First-principles data

Within PBE, Co5AgCu2 (Pm) (+0.8% biaxial strain in the (100) plane) is found to have a density of states within about 0.2 eV of the Fermi level of 1.033 states/eV per atom, a spin polarisation near the Fermi level of -72.14 %, a largest spin moment on one atom of 1.725 μB, an energy relative to the unstrained cell of 1.205 meV/atom and a mean in-plane stress, positive in tension of 2.016 GPa.

Within SevenNet-0 (machine-learned potential), rock-salt InN (Fm3̄m) (P = 6 GPa) (remark: without LO-TO splitting) is found to have a top optical phonon of 309 cm⁻¹. In the lab, InN (F-43m) shows a highest zone-centre phonon of 457 cm⁻¹ (film, Raman scattering).

InGaNSb (Pm) was studied in SCAN (remark: doubtful: it includes the strain energy of another functional's geometry), where its energy of formation equals 0.05 eV per atom.

Within MACE-MPA-0 (machine-learned potential), rutile-type CoF₂ (remark: not the ground state) is found to have a volume of 12.4 Å³ per atom. Experiment gives it a volume of 11.68 Å³/atom (diffraction).

Within AM05, ZrSiO₄ (F4̄3m) (biaxially strained by -1.5% in the (110) plane) is found to have a lowest optical phonon at the zone centre (negative if imaginary) of -45.56 cm⁻¹.

MgAgP (Pnma) (biaxially strained by +3% in the (001) plane) was studied in PBE (remark: without LO-TO splitting), where its top optical phonon equals 304 cm⁻¹.

Cs₂BiSbTe₄ (C2/m) was studied in PBEsol, where its density equals 5.911 g/cm³, its mean distance to the nearest neighbour equals 3.257 Å, its lattice constant a equals 17.80 Å, its lattice constant b equals 4.519 Å, its lattice constant c equals 7.814 Å and its β of the conventional cell equals 98.34 °.

MgAg₂ (Fd3̄m) was studied in PBEsol, where its density equals 7.076 g/cm³, its mean distance to the nearest neighbour equals 2.867 Å, its lattice constant a equals 7.667 Å and its mean distance from the Ag site to its 6 nearest neighbours equals 2.711 Å.

Ti₃Fe₃Sn₂ (P6̄m2) was studied in MACE-MPA-0 (machine-learned potential), where its volume equals 16.2 Å³ per atom.

KInTi₂O₆ (I4̄2m) (P = 4 GPa) was studied in PBE, where its theoretical band gap equals 1.82 eV.

Ga2PAs (P3m1) was studied in PET-MAD-S 1.6 (machine-learned potential), where its bulk modulus equals 71 GPa.

Within LDA, CoP (Pnma) is found to have a density of states within about 0.2 eV of the Fermi level of 0.516 states/eV per atom.